compound & symmetry & system & theory & remark & electron effective mass [m₀] & measured \\
\hline
cubic strontium titanium trioxide & - & -3% [111] uniaxial strain & rSCAN & - & 0.60 & SrTiO3 (Pm-3m): electron mass 1.5 mₑ (a cyclotron mass, at a low temperature, by quantum oscillations, on electron-doped single crystals) \\
rhombohedral B₂CS & No. 160 & - & LDA & - & 0.35 & - \\
monoclinic SnGe₂SiS₅ & No. 8 & - & PBE & - & 0.65 & - \\
monoclinic ordered In₀.₇₅Ga₀.₂₅Se & No. 6 & - & r2SCAN+D3(BJ) & - & 0.13 & - \\
Ge2Bi2Te5 & Cm & - & PBE & doubtful: the gap is so narrow that the bands may be inverted & 0.10 & - \\
monoclinic HfZr₂TiO₈ & No. 6 & (001) biaxial strain, ε = +3% & PBE & - & 1.21 & - \\
Ge3Zn5O8 & Pm & - & PBEsol & - & 0.60 & - \\
SnPbSSe & - & two-dimensional (2D) nanosheet, ε_biax = +0.75% in plane & LDA & - & 0.17 & - \\
Ge2SiN4 & Cc & - & PBEsol & - & 0.30 & - \\
MoSSe & P63mc & +1.6% uniaxial strain along [1-100] & PBE+D3(BJ) & doubtful & 0.58 & - \\
rhombohedral thallium(I) hexafluoroarsenate & No. 148 & same cell size and shape as KAsF₆ & r2SCAN+rVV10 & - & 0.96 & - \\
monoclinic Mg₂SnGeN₄ & No. 7 & - & PBE & - & 0.21 & - \\
monoclinic Ga₄Al₂P₃As₃ & No. 8 & - & mBJ & - & 0.16 & - \\
tetragonal ZnSnO₂ & No. 99 & - & r2SCAN+D3(BJ) & - & 0.53 & - \\
tetragonal Li₄AgBr₅ & No. 139 & at 0.5 gigapascals & optB88-vdW & - & 0.38 & - \\
chalcopyrite cadmium silicon diarsenide & - & - & PBEsol & - & 0.05 & - \\